DFT results

Tl2CdPbS4 (I-42m) by PBEsol -> theoretical E$_{gap}$ 0.15 eV
MgPb$_3$Se$_4$ (R-3m) by GFN1-xTB (tight binding) -> lowest optical phonon frequency at Γ (imaginary shown as negative) -25.73 cm-1
Y$_3$C$_2$ (R-3m), at 1 GPa by PET-OMAD-S (machine-learned potential) -> volume per atom 20.3 Å^3/atom
Ni$_5$Fe$_3$ (R-3m), at 5 GPa by r2SCAN -> volume per atom 10.8 Å^3/atom
Ni$_2$PdPtMn$_2$ (P4/mmm) by r2SCAN -> density 10.89 g/cm³, average nearest-neighbor distance ⟨d$_{NN}$⟩ 2.574 angstrom, cell parameter a 2.792 angstrom, length of lattice vector c 10.35 angstrom, mean bond length between the Mn site and its 12 nearest neighbours 2.677 angstrom
orthorhombic zinc silicon nitride (Pna2$_1$), +3.6% [100]/[010] shear strain by r2SCAN -> onset energy of strong light absorption (abs. coeff. 10/μm) 5.327 eV, optical reflectivity at a wavelength of 589 nm 14.23 %, index of refraction n for 589 nm light 2.212, Im(ñ) at 589 nm 0.000, index of refraction n for 193 nm light 2.880, Im(ñ) at 193 nm 0.864; vs lab value: ZnSiN2 (Pna21): refractive index 2.205 (film, at 676.4 nm, along c, TE max guided mode, assumed to be n_z)
Al$_5$Co$_4$Mo (P4/mmm), biaxial ε$_∥$ = -1.2%, (001) plane by r2SCAN -> strain perpendicular to the (001) plane 2.180 %
CuGeOS (P4/nmm) by LDA (VWN) -> density of states N(E) averaged over approximately E$_F$ ± 0.2 eV 0.346 states/eV per atom
Cu$_7$MgO$_8$ (Cm) by PBEsol -> heat of formation -0.73 eV/atom
Ni$_5$Si (Pmmn), without spin polarization by AM05 -> theoretical E$_{gap}$ 0.00 eV
Rb2CsNbO4 (I-42m), +1.5% shear strain between [001] and [100] by HSE06 -> theoretical E$_{gap}$ 4.98 eV
ordered Sc$_{0.2}$Al$_{0.8}$N (Immm), biaxial ε$_∥$ = -1.2%, (001) plane by r2SCAN -> cell parameter a 2.877 angstrom, b 4.149 angstrom, length of lattice vector c 14.67 angstrom, density 4.228 g/cm³, average nearest-neighbor distance ⟨d$_{NN}$⟩ 2.010 angstrom, d$_{min}$(Al–first shell) 1.979 angstrom
Cd6S2SeTe3 (P3m1) by PET-OMat-S (machine-learned potential) (remark: without LO-TO splitting) -> highest Γ-point phonon frequency 264 cm-1
SrTa2O6 (P-31m) by r²SCANh -> theoretical E$_{gap}$ 5.83 eV; vs lab value: SrTa2O6 (Pnma): band gap 4.4 eV (powder, diffuse-reflection absorption spectroscopy)
Al5As2Sb3 (R-3m) by PBEsol -> density of states N(E) averaged over approximately E$_F$ ± 0.2 eV 0.385 states/eV per atom
C4Cl3CoO4Si (R3), +1.5% uniaxial strain along [11-20], other dimensions held by r²SCAN+D3(BJ) -> E(ε) − E(0) 0.183 meV/atom, stress along the uniaxial loading direction (positive for tension) 0.202 GPa
Nb2CrMo (P4/mmm) by HSE06 (remark: doubtful: it includes the strain energy of another functional's geometry) -> heat of formation 0.24 eV/atom
Pt$_5$RhMg$_6$ (Cmmm), uniaxially strained by -4.5% along [010], zero transverse strain by PBEsol -> density of states N(E) averaged over approximately E$_F$ ± 0.4 eV 0.257 states/eV per atom, E(ε) − E(0) 23.01 meV/atom, stress along the uniaxial loading direction (positive for tension) -11.28 GPa
ordered CoNiGe$_{0.5}$Si$_{0.5}$ (P4/mmm) by MACE-MPA-0 (machine-learned potential) -> bulk modulus B$_0$ 166 GPa
CTAS (Ca$_3$Al$_3$Si$_2$TaO$_{14}$) by evGW0@r²SCAN -> theoretical E$_{gap}$ 7.74 eV
Pt$_3$O$_4$ (platinum(II,IV) oxide) (Pm-3n), under uniaxial strain of -1% in the [001] direction by r2SCAN -> density 12.27 g/cm³, average nearest-neighbor distance ⟨d$_{NN}$⟩ 1.979 angstrom, d$_{min}$(O–first shell) 1.979 angstrom, distance from oxygen to the furthest atom in its first coordination sphere 1.983 angstrom, average transverse strain 0.352 %; vs lab value: unstrained Pt3O4 (cubic): density 12.3 g/cm³
InCo$_3$Mn$_2$ (P-3m1) by PBEsol -> volume per atom 12.2 Å^3/atom
CO$_2$ (carbon dioxide) (Cmce), at 0.5 GPa by r²SCAN+rVV10 (remark: doubtful) -> b 4.693 angstrom, length of lattice vector c 6.377 angstrom, dilatation ΔV/V -3.724 %
AgCu (P2$_1$/m) by optB88-vdW -> density of states N(E) averaged over approximately E$_F$ ± 0.2 eV 0.292 states/eV per atom, mean Fermi speed 10.32 10⁵ m/s
Ag$_2$Ca$_2$STeF$_2$ (P4mm) by rev-vdW-DF2 -> theoretical E$_{gap}$ 0.73 eV
SrNa$_4$Te$_2$F$_2$ (P4/mmm), at 2 GPa by r²SCAN+D3(BJ) -> dilatation ΔV/V -15.82 %
ordered H$_3$In$_{0.5}$Ga$_{0.5}$NF$_3$ (Cm), biaxial ε$_∥$ = -2%, (001) plane by mBJ (remark: doubtful) -> m$_h$* (harmonic average over directions) 4.677 m_e
FeSbO4 (I41md) by HSE06 -> magnetic moment 0.00 μ_B/atom
In$_3$Co$_4$Mn (R-3m), (0001) plane strained biaxially by +1.5%, remaining dimensions unchanged by PET-OMat-S (machine-learned potential) -> E(ε) − E(0) 6.169 meV/atom, mean in-plane stress σ$_∥$ (positive = tensile) 4.409 GPa
Cu2Nb2O7 (C2/m) by HSE06 -> density 4.739 g/cm³, average nearest-neighbor distance ⟨d$_{NN}$⟩ 1.853 angstrom, cell parameter a 6.859 angstrom, b 8.447 angstrom, length of lattice vector c 5.391 angstrom, conventional unit-cell parameter β 107.6 °
Pd$_2$Rh$_7$Ni (C2), (001) plane strained biaxially by +1.6%, remaining dimensions unchanged by HSE06 -> density of states N(E) averaged over approximately E$_F$ ± 0.2 eV 0.538 states/eV per atom, DOS spin polarization near E$_F$ -57.37 %, maximum atom-resolved spin moment 1.480 Bohr magnetons
Nb$_3$Bi$_4$LiO$_{14}$ (C2/c) by PBEsol -> volume per atom 13.4 Å^3/atom; vs lab value: volume 13.56 Å³/atom (293 K, diffraction)